Task: estimate the DFT (PBE) result for CsAu4Sn3 [P4/mmm].
Answer: magnetic moment per atom 0.00 μB per atom

Task: estimate the r²SCAN+rVV10 result for HfAs [P-6m2, no. 187].
Answer: volume 19.8 Å³ per atom

Task: estimate the derived from a search for surface states (r²SCAN) result for Bi$_5$Mg$_6$Ba$_3$Sb [P31m, no. 157].
Answer: semilocal E$_g$(surface)/E$_g$(bulk) 100 %

Q: What does DFT (PBE) give for ReThSi [P4/nmm, no. 129]?
A: The mass density is 11.78 g/cc, the ΔE vs. competing phases is 87 meV per atom, the cohesion energy is 6.70 eV atom⁻¹ and the D(E$_F$) is 0.80 per eV per atom.

Q: What does r²SCAN+rVV10 give for the (001) Ba$_3$PN surface [Pnma, no. 62]?
A: The E$_{surf}$ is 0.52 J m-2.

Task: estimate the HSE06 with charged-cell correction result for a crystal of WSe$_2$ grown at anion share 0.5 and a temperature of 600 °C, with tantalum doping of 10^19.3 per cm³.
Answer: acceptor level measured from the valence-band edge 0.151 eV

Q: What does r²SCAN+rVV10 give for Ni$_2$La$_2$As [Cmcm, no. 63]?
A: The E$_{form}$ is -0.78 eV atom⁻¹.

Task: estimate the r²SCAN+rVV10 result for the (111) SnTlCsCl$_6$ surface [F-43m, no. 216] (against: GaAs).
Answer: ionisation potential (IP) with the slab's exchange-correlation functional 7.35 eV and electron affinity calculated with the slab's functional 4.40 eV

Q: What does r2SCAN meta-GGA give for Al$_2$GaScO$_6$ [R-3, no. 148]?
A: The magnetic moment per atom is 0.00 μB per atom.

Q: What does DFT (PBE) give for PtPb [P63/mmc]?
A: The E$_{form}$ is -0.22 eV atom⁻¹.
As measured, PtPb (P63/mmc) has a formation enthalpy of -69 kJ/mol (give or take 0.034, by direct synthesis calorimetry).

Q: What does r2SCAN meta-GGA give for InAs: the InAs(110) surface with 1 O and 1 Si added, structure 1be252?
A: The relative energy (starting structure = 0) is -0.78 eV.

Q: What does our DFT code (PBE) give for Pt/Ni/Ru(0001), 150 °C?
A: The min. ΔE$_{ex}$ with the 2nd layer is 0.33 eV, the ΔE for CO adsorption is -1.28 eV and the C–O stretching frequency of atop CO is 2068 cm-1.

Task: estimate the r2SCAN meta-GGA result for the (100) surface of KPaO3 [Pm-3m].
Answer: ionization energy 4.32 eV

Task: estimate the r2SCAN meta-GGA result for La3Ti2N6 [I4/mmm].
Answer: E$_{form}$ -1.63 eV atom⁻¹

Task: estimate the r2SCAN meta-GGA result for GaY$_3$PI [P3m1, no. 156].
Answer: mass density 5.13 g/cc, ΔE vs. competing phases 150 meV per atom, cohesion energy 4.48 eV atom⁻¹ and D(E$_F$) 0.74 per eV per atom

Q: What does VASP (PBEsol with hybrid band edges) give for a crystal of SnS grown at anion share 1 and a temperature of 360 °C, with thallium doping of 10^18.5 per cm³ (remark: an upper limit)?
A: The common logarithm of the compensating charge per cubic centimetre is 12.

Task: estimate the HSE06 hybrid DFT result for LuNaSe$_2$ [R-3m, no. 166].
Answer: theoretical lowest direct bandgap 3.91 eV

Q: What does PBE perturbation theory for the electronic part and Born charges, with r²SCAN-D4 force constants give for CHA-type SiO2 with 10 S bridges?
A: The static dielectric constant ε$_s$ is 3.96.

Q: What does r2SCAN meta-GGA give for CaLaPd6 [P4/mmm]?
A: The mass density is 9.51 g/cc, the ΔE vs. competing phases is 34 meV per atom, the cohesion energy is 4.50 eV atom⁻¹ and the D(E$_F$) is 0.42 per eV per atom.

Task: estimate the r2SCAN meta-GGA result for the (100) TiHfBa$_2$O$_6$ surface [Fm-3m, no. 225].
Answer: E$_{surf}$ 1.18 J m-2

Task: estimate the DFT (PBE) result for FeLaGe$_3$ [I4mm, no. 107].
Answer: magnetic moment per atom 0.00 μB per atom

Q: What does r²SCAN+rVV10 give for LiSnIO6 [P312]?
A: The volume is 10.4 Å³ per atom.

Q: What does DFT (PBEsol) give for U$_2$Tl$_2$O$_7$ [Imma, no. 74]?
A: The theoretical lowest direct bandgap is 1.74 eV.

Q: What does r2SCAN meta-GGA give for Ta$_2$AlLi$_7$O$_{10}$ [C2, no. 5]?
A: The E$_{form}$ is -2.72 eV atom⁻¹.

Task: estimate the r²SCAN+rVV10 result for KCaF$_3$ (potassium calcium fluoride) [Pnma, no. 62].
Answer: magnetic moment per atom 0.00 μB per atom

Q: What does r²SCAN+rVV10 give for NbOCl$_3$ (niobium(V) oxychloride) [P-42$_1$m, no. 113]?
A: The theoretical lowest direct bandgap is 3.22 eV.

Q: What does HSE06 hybrid DFT give for AlSBr [I212121]?
A: The theoretical lowest direct bandgap is 4.30 eV.

Task: estimate the HSE06 hybrid DFT result for La2ZnO4 [I4/mmm].
Answer: theoretical lowest direct bandgap 2.98 eV

Q: What does r2SCAN meta-GGA give for Heusler SnNi$_2$Sc?
A: The mass density is 7.80 g/cc, the ΔE vs. competing phases is -21 meV per atom, the cohesion energy is 4.68 eV atom⁻¹ and the D(E$_F$) is 0.57 per eV per atom.

Task: estimate the DFT code (PBEsol) result for Al2O3: α-Al2O3 with 1 C, 1 N and 1 O added, and 2 Al removed, in charge state −1, structure db7217.
Answer: relative energy (starting structure = 0) 1.40 eV

Q: What does r2SCAN meta-GGA give for PbCu$_{2}$SiS$_{4}$ [P3$_{1}$21]?
A: The theoretical lowest direct bandgap is 1.79 eV.

Q: What does our DFT code (PBEsol) give for MoS2: monolayer MoS2 with 1 Mo and 3 Si added, structure c4dd64?
A: The relative energy (starting structure = 0) is -2.68 eV.